Computed values

* PdPb2 (I4/mcm): r2SCAN calculated band gap 0.00 eV [observed: band gap 0 eV (a metal, no gap)]
* Ti6IrZn (Pm-3): r2SCAN formation energy -0.36 eV per atom